rhombohedral rubidium hexafluoroarsenate in R-3; GGA-PBEsol; average volume per atom 16.7 Å3/atom
sphalerite (zinc sulphide); SCAN (remark: doubtful: it includes the strain energy of another functional's geometry); energy relative to the P63mc phase -0.68 meV per atom
D022 titanium trialuminide, -0.8% strain applied along the [110] axis; r²SCAN; calculated energy gap 0.00 eV; vs experiment: unstrained TiAl3 (phase not stated): band gap = 0 eV (metallic, no gap)
rhombohedral ordered Si$_{0.5}$Ge$_{0.5}$ in R-3m; GGA-PBE; formation energy 0.02 eV per atom
tetragonal NbO$_{6}$Sr$_{2}$Ti in P4/mmm, (100) plane strained biaxially by +1.5%; rev-vdW-DF2; density of states within about 0.2 eV of the Fermi energy 0.204 states/eV per atom; energy relative to the unstrained structure 6.820 meV per atom; average in-plane stress (tensile positive) 5.391 GPa
wurtzite gallium nitride in P6$_{3}$mc, at the lattice parameters of AlN; GGA-PBEsol (remark: without LO-TO splitting); highest phonon wavenumber at q = 0 (without LO–TO splitting) 756 cm-1; vs experiment: unstrained GaN (P63mc): highest zone-centre phonon = 692 cm⁻¹ (300 K, inelastic x-ray scattering)
Ga2In2AsSb3 in Pm; MACE-MPA-0 (machine-learned potential); average volume per atom 31.4 Å3/atom
orthorhombic ordered InAs$_{0.125}$P$_{0.125}$Sb$_{0.75}$ in Imm2, +0.75% strain applied along the [100] axis; LDA; calculated energy gap 0.00 eV
trigonal ordered Ge$_{0.875}$Si$_{0.125}$ in P3m1; GGA-PBEsol (remark: doubtful: the gap is so narrow that the bands may be crossed or inverted); calculated energy gap 0.06 eV
Al3PAsSb in P3m1, -4.5% biaxial strain in the (0001) plane; r²SCAN; lattice strain Δd/d$_{0}$ of the (0001) planes 2.410 %
rhombohedral ordered AlP$_{0.5}$As$_{0.5}$ in R3m, (11-20) plane strained biaxially by +2.25%; GGA-PBE; average volume per atom 22.9 Å3/atom
monoclinic AuCoCu$_{2}$Sn$_{4}$ in P2/m, -3% (001) biaxial strain, out-of-plane dimension fixed; GGA-PBEsol; density of states within about 0.2 eV of the Fermi energy 0.457 states/eV per atom; energy relative to the unstrained structure 28.16 meV per atom; average in-plane stress (tensile positive) -8.399 GPa